| formula | space group | system | functional | remark | total magnetic moment per atom [μB per atom] | observed |
|---|---|---|---|---|---|---|
| PbVO3 | P21/m | spins alternating (010) planes | optB88-vdW | - | 0.00 | - |
| W2VSe4Te2 | P3m1 | - | HSE06+D3(BJ) | - | 0.11 | - |
| dicobalt boride (Co2B) | Fddd | ↑↓↑↓ spin stacking of (100) planes | r²SCAN | - | 0.00 | Co2B (I4/mcm): saturation moment per atom 0.5222 μB (single crystal, easy-axis spontaneous magnetization from Arrott-Belov plots) |
| barium chromate(V) (Ba3Cr2O8) | R-3m | biaxially strained by +2.25% in the (10-10) plane | LDA | - | 0.15 | - |
| Co7Ag | Fm-3m | - | BEEF-vdW | - | 1.50 | - |
| iron rhodium (FeRh) | Pmma | - | PBEsol | not the ground state | 1.02 | FeRh (CsCl-type, Pm-3m): saturation moment per atom 1.85 μB (polycrystal, 52.0 at.% Rh; high-temperature ferromagnetic phase, extrapolated to 0 K, magnetization) |
| Co4Cu | R-3m | - | r²SCAN | - | 1.44 | - |
| Mn2Co5Pt | P4mm | - | vdW-DF2 | - | 1.96 | - |
| CoSn | Pm-3m | - | LDA+SOC | - | 0.26 | - |
| Fe7Ga | I4/mmm | - | PBEsol | - | 1.93 | - |
| double perovskite La2FeCoO6 | R-3 | -0.75% axial strain in the [0001] direction | B3PW91 | - | 0.50 | - |
| GdSn3 | P4/mmm | - | PBEsol+U | - | 0.00 | - |
| Co4Ga | I4/m | ↑↓↑↓ spin stacking of (001) planes | HSE06 | - | 0.00 | - |
| CsKMoBr6 | F-43m | - | r²SCAN | - | 0.22 | - |
| WCo7 | Fm-3m | - | PBEsol | - | 1.02 | - |
| SrMnCl4 | P2/m | - | rev-vdW-DF2 | - | 0.83 | - |
| CrCo2PdN | P4/mmm | uniaxially strained by +2.4% along [001], zero transverse strain | r²SCAN | doubtful: two programs disagree under PBEsol | 1.33 | - |
| HoNi3B2 | P6/mmm | - | MGGAC | not the ground state | 0.62 | - |
| Ni3Ag | Pm-3m | - | OFR2 | - | 0.39 | - |
| MnFeSe2 | P-4m2 | +1.5% uniaxial strain along [001] | LDA | - | 0.80 | - |
| Gd2HfN2S2 | I4/mmm | - | PBEsol+SOC | - | 1.99 | - |
| CrRhNi6 | Fmmm | - | GAM | - | 0.71 | - |
| MnFe7 | I4/mmm | - | BEEF-vdW | - | 1.99 | - |
| Co6InO8 | Fm-3m | - | LDA | - | 0.47 | - |
| UMo6S8 | R-3 | +2% biaxial strain in the (10-10) plane | PBEsol+D3(BJ)-ATM | - | 0.13 | - |
| Fe13Ge3 | Pm-3m | - | r²SCAN | - | 2.09 | - |
| U3O8 | P-62m | started as Amm2 | r²SCAN | - | 0.18 | - |
| CaCrF6 | R-3m | in the unit cell of SrCrF6 | PBEsol | - | 0.25 | - |
| Np2Te5 | P42/nmc | - | HSE06 | doubtful: the k-mesh, or the interpolation on it, may be too coarse | 1.00 | - |
| iron(III) iodide (FeI3) | P63/mcm | in the unit cell of RuI3 | r2SCAN+rVV10 | - | 1.24 | - |
| Co7Ni | I4/mmm | - | r²SCAN | - | 1.75 | - |
| DyAgCu4 | F-43m | in the unit cell of UAgCu4 | PBEsol | - | 0.81 | unstrained DyAgCu4 (AuBe5 type, F-43m): saturation moment per atom 1.47 μB (polycrystal, 4.2 K, extrapolated to infinite field, Faraday magnetization) |